[PBEsol] D03 Fe3Ni: cell volume per atom = 11.1 Å³/atom
[PBEsol] BaO6SrZr2 (space group P4/mmm), at a pressure of 4.5 GPa: cell volume per atom = 13.9 Å³/atom
[LDA] CaCuOS (space group Pmmm): cell volume per atom = 15.4 Å³/atom
[PET-OMat-S+D3(BJ) (machine-learned potential)] GaN2Y (space group I4_1/amd): cell volume per atom = 12.3 Å³/atom
[MACE-MPA-0 (machine-learned potential)] Mg2STe (space group P4/mmm): cell volume per atom = 22.5 Å³/atom
[MACE-MPA-0 (machine-learned potential)] Ag7LiO4 (space group R-3m): cell volume per atom = 18.0 Å³/atom
[SevenNet-l3i5 (machine-learned potential)] AlLa2O6Sc (space group P4/mmm): cell volume per atom = 12.3 Å³/atom
[PW91] Li3Pd (space group I4/mmm): cell volume per atom = 14.9 Å³/atom [experimental value: Li3Pd (Fm-3m): volume 14.80 Å³/atom (diffraction)]
[WC] 2H-SiC (space group P63mc), started as wurtzite: cell volume per atom = 10.5 Å³/atom [experimental value: volume 10.34 Å³/atom (diffraction)]
[GFN1-xTB (tight binding)] Ge3Si (space group P-4m2): cell volume per atom = 23.7 Å³/atom
[SevenNet-0 (machine-learned potential)] Al4SnO8 (space group C2/m), -0.75% biaxial strain in the (001) plane: cell volume per atom = 10.8 Å³/atom
[PBE] CdMnS2 (space group C2/m), (001)-plane biaxial strain: +1%: cell volume per atom = 19.4 Å³/atom
[SCAN] Si3Sn (space group R3m): cell volume per atom = 23.3 Å³/atom
[r2SCAN] MoN4Nb2Zr (space group Cm), (100)-plane biaxial strain: +1%: cell volume per atom = 11.2 Å³/atom
[PET-OMAD-S (machine-learned potential)] rutile-type ruthenium dioxide, (001)-plane biaxial strain: -1%: cell volume per atom = 10.2 Å³/atom [experimental value: unstrained RuO2 (P42/mnm): volume 10.45 Å³/atom (diffraction)]
[PW91] zinc-blende GaP (space group F-43m): cell volume per atom = 21.2 Å³/atom [experimental value: volume 20.24 Å³/atom (diffraction)]
[PET-OMat-S (machine-learned potential)] Ge4NiPt2Ru (space group Pm), -4.5% [010] uniaxial strain: cell volume per atom = 15.6 Å³/atom
[PBE] NiCoO2 (space group R-3m): cell volume per atom = 9.8 Å³/atom
[LDA] BiLiO2 (space group P-6m2): cell volume per atom = 15.5 Å³/atom [experimental value: BiLiO2 (Ibam): volume 14.51 Å³/atom (diffraction)]
[MACE-MPA-0 (machine-learned potential)] Ga5InN6 (space group Cm), +3% [100] uniaxial strain: cell volume per atom = 12.5 Å³/atom
[SevenNet-0 (machine-learned potential)] NaPb3 (space group P4/mmm), (110)-plane biaxial strain: -2.25%: cell volume per atom = 29.7 Å³/atom [experimental value: unstrained NaPb3 (Pm-3m): volume 28.93 Å³/atom (diffraction)]
[PBE] AgK5S3 (space group P-62m), (0001)-plane biaxial strain: +1.5%: cell volume per atom = 34.5 Å³/atom
[r2SCAN] rock salt cesium chloride (space group Fm-3m): cell volume per atom = 43.0 Å³/atom [experimental value: volume 43.24 Å³/atom (diffraction)]
[LDA] SSe3Ti2 (space group P3m1): cell volume per atom = 19.6 Å³/atom